GdPt (space group Pnma)
functional: BLYP
spin moment of Gd: 6.92 μB

marcasite-type chromium diantimonide
functional: r²SCAN
volume: 23.5 Å³/atom
experimental value: volume = 22.59 Å³/atom (diffraction)

FeSi-type manganese silicide
functional: vdW-DF2
volume: 12.2 Å³/atom
experimental value: volume = 11.82 Å³/atom (diffraction)

elemental thallium (space group #194)
functional: rVV10
lattice constant a: 3.587 Å
lattice constant c: 5.650 Å
experimental value: a = 3.457, c = 5.525 Å (293 K)

Cu6Sn5 (space group C2/c)
functional: RPBE
bulk modulus: 72 GPa
experimental value: bulk modulus = 84.4 GPa (ultrasonic pulse-echo)

Hf₂Au (space group #139)
functional: r²SCAN
cohesive energy: 5.88 eV per atom

cristobalite-type boron orthophosphate (space group #82)
functional: PBEsol
volume: 10.6 Å³/atom
experimental value: volume = 10.38 Å³/atom (diffraction)

tricesium arsenide (space group #185)
functional: revTPSS
formation energy: -0.31 eV/atom

YNiSb (space group F-43m)
functional: HSE06, corrected for spin-orbit coupling
theoretical band gap: 0.39 eV

monoclinic thallium gallium selenide
functional: HSE06, corrected for spin-orbit coupling
theoretical least direct gap: 1.99 eV

Na₂SrGeS₄ (space group #161)
functional: rev-vdW-DF2
lattice constant a: 23.559 Å
lattice constant c: 6.941 Å
experimental value: a = 23.543, c = 6.946 Å (296 K, diffraction)

rock-salt EuS (space group Fm-3m)
functional: PET-OMat (a learned potential that was trained on PBE), at its own relaxed structure and not DFT's
formation energy: -2.17 eV/atom
experimental value: formation enthalpy = -451.9 kJ/mol, or -2.342 eV/atom (cubic, 298 K)

hexaindium heptasulfide (space group #11), with r2SCAN cell and atomic positions
functional: G0W0 from r²SCAN
theoretical band gap: 1.07 eV
experimental value: band gap = 0.75 eV (intrinsic dark conductivity)

Pb3BiV3O12 (space group Cc)
functional: BEEF-vdW
formation energy: -1.99 eV/atom

palmierite-type tristrontium phosphate
functional: r²SCAN+D3
formation energy: -3.22 eV/atom
experimental value: formation enthalpy = -987.3 kcal/mol (298 K)

gallium bromide (space group #14)
functional: B3LYP
remark: it relaxed far from the starting structure
theoretical band gap: 5.26 eV

titanium(III) oxide chloride (space group #59)
functional: SCAN
volume: 17.4 Å³/atom
experimental value: volume = 17.06 Å³/atom (diffraction)

α-anhydrous cadmium sulfate (space group #31)
functional: BEEF-vdW, with its ensemble's spread
formation energy: -1.34 eV/atom
experimental value: formation enthalpy = -933.5 kJ/mol (298 K)

CeSi (space group Pnma)
functional: BLYP
lattice constant a: 8.378 Å
lattice constant b: 3.975 Å
lattice constant c: 6.000 Å
experimental value: a = 8.3, b = 3.955, c = 5.952 Å (diffraction, on the paper's own axes)

BaFe2Se3 (space group Pnma)
functional: AM05
volume: 22.8 Å³/atom
experimental value: volume = 25.21 Å³/atom (300 K, diffraction)

beryllium hexaaluminate (space group #14)
functional: r²SCAN+D3
volume: 8.6 Å³/atom

lacunar spinel GaNb₄S₈
functional: optB86b-vdW
volume: 19.1 Å³/atom
experimental value: volume = 19.14 Å³/atom (293 K, diffraction)

titanium(III) oxybromide (space group #59)
functional: vdW-DF3-opt2
lattice constant a: 3.357 Å
lattice constant b: 4.020 Å
lattice constant c: 7.894 Å
experimental value: a = 3.487, b = 3.787, c = 8.529 Å (diffraction, on the paper's own axes)

rock-salt lithium hydride
functional: HSE06
formation energy: -0.45 eV/atom
experimental value: formation enthalpy = -21.61 kcal/mol, or -0.4686 eV/atom (rock-salt, 298 K)

rhodium monosilicide (space group #14)
functional: HSE06+D3
volume: 12.4 Å³/atom
experimental value: volume = 13.04 Å³/atom (diffraction)

chalcopyrite cadmium tin diphosphide, geometry: r2SCAN-rVV10
functional: r²SCAN
remark: of the electrons alone, at long wavelengths
refractive index: 3.26
birefringence: 0.0451
experimental value: refractive index = 3.1 (chalcopyrite, at 1600 nm)

calcium metavanadate (space group #12)
functional: B3LYP
remark: it relaxed far from the starting structure; of the electrons alone, at long wavelengths
refractive index: 1.82
birefringence: 0.209

Tl3AsS4 (space group Pnma)
functional: revTPSS
formation energy: -0.29 eV/atom

B2 IrAl (space group #221)
functional: LAK
formation energy: -1.07 eV/atom
experimental value: formation enthalpy = -185 kJ/mol (give or take 0.018, by direct synthesis calorimetry)

La2S3 (space group Pnma)
functional: rev-vdW-DF2
longitudinal speed of sound: 4.95 km/s
transverse speed of sound: 2.68 km/s
Debye temperature: 305 K
experimental value: Debye temperature = 317 K (α)

1T-zirconium(IV) selenide (space group #164)
functional: MS2
remark: without LO-TO splitting
highest zone-center phonon: 251 cm-1

bertrandite Be₄Si₂O₇(OH)₂
functional: r²SCAN0
elastic constant C33: 249 GPa
elastic constant C44: 100 GPa
elastic constant C66: 67.7 GPa